Q: What does r2SCAN+U give for Ni3VO4(AsO4) (space group C2/m)?
A: The formation energy is -1.66 eV/atom.

Task: estimate the DFT (r2SCAN) result for CoPd3 (space group P-6m2).
Answer: formation energy 0.02 eV/atom

Q: What does DFT (r2SCAN) give for Be7 Co2 Ga3 Pt8 (space group P4/mmm, #123)?
A: The volume is 11.7 Å³/atom.

Q: What does DFT (r2SCAN) give for As5 Ba3 W1 Y1 (space group P-1, #2)?
A: The net magnetic moment is 0.00 μB/atom.

Task: estimate the DFT (r2SCAN) result for the (100) face of Ba1 Ge1 Na1 O6 Ta1 (space group F-43m, #216) (remark: may be polar).
Answer: surface energy 1.16 J/m2

Q: What does DFT-PBEsol give for Al1 Fe6 V1 Zr4 (space group P-3m1, #164)?
A: The bulk modulus is 169 GPa.

Task: estimate the r2SCAN+U+rVV10 result for O5 V2 Zr1 (space group Cmcm, #63).
Answer: calculated band gap 1.42 eV

Q: What does r2SCAN+rVV10 give for La2 Te5 Yb2 (space group Pnma, #62) (remark: the magnetic order is undecided)?
A: The net magnetic moment is 0.02 μB/atom.

Q: What does DFT (r2SCAN) give for Ag1 Au2 Ga1 (space group Pnma, #62)?
A: The volume is 17.6 Å³/atom.

Task: estimate the DFT (r2SCAN) result for Cd1 Cr2 S3 Se1 (space group Imm2, #44).
Answer: bulk modulus 84 GPa

Q: What does r2SCAN+U+rVV10 give for Mo2 Ni1 O7 (space group Pnna, #52) (remark: the magnetic order is undecided)?
A: The net magnetic moment is 0.00 μB/atom.

Q: What does DFT (r2SCAN) give for Mn2 Rh1 Ti1 (space group P4mm, #99)?
A: The formation energy is -0.42 eV/atom.

Task: estimate the DFT (r2SCAN) result for the (210) face of Ba3 O12 Ta4 (space group P4/mmm, #123).
Answer: surface energy 1.17 J/m2

Task: estimate the r2SCAN+rVV10 result for Ag3 As2 Cs3 (space group R-3m, #166).
Answer: volume 32.1 Å³/atom

Q: What does DFT (r2SCAN) give for In2NbO3 (space group Cmcm)?
A: The density is 5.74 g/cm³, the energy above competing phases is 189 meV/atom, the cohesive energy is 5.06 eV/atom and the states at Fermi level is 0.31 per eV per atom.

Q: What does r2SCAN+U give for NiMoO4 (space group P-421m)?
A: The density is 5.65 g/cm³.

Task: estimate the DFT (r2SCAN) result for Hf3 N6 W1 (space group P1, #1).
Answer: density 10.85 g/cm³, energy above competing phases 8 meV/atom and cohesive energy 7.05 eV/atom

Task: estimate the DFT (r2SCAN) result for Ag3 Al7 O12 (space group P-31m, #162).
Answer: net magnetic moment 0.00 μB/atom

Task: estimate the DFT (r2SCAN) result for Mn3CoIr4 (space group P63/mmc).
Answer: bulk modulus 215 GPa

Task: estimate the DFT (r2SCAN) result for Mn2Pd (space group Cmmm).
Answer: largest atomic moment 4.03 μB, magnetisation 0.00 T, size of the spin polarisation at Fermi level 0.00 % and lead of parallel spins over the best other order -158.8 meV per magnetic atom

Task: estimate the DFT (r2SCAN) result for Ca1 O3 Sc2 (space group P-3m1, #164).
Answer: net magnetic moment 0.00 μB/atom

Q: What does DFT (r2SCAN) give for O3-NaCoO2?
A: The bulk modulus is 160 GPa.

Task: estimate the r2SCAN+rVV10 result for S5 Sb2 Zn2 (space group C2/c, #15).
Answer: volume 22.3 Å³/atom

Q: What does DFT (r2SCAN) give for Ga1 La1 O3 (space group P2_1/m, #11)?
A: The volume is 13.6 Å³/atom.
When Ga1 La1 O3 (Pnma) is measured, the volume is 11.74 Å³/atom (diffraction).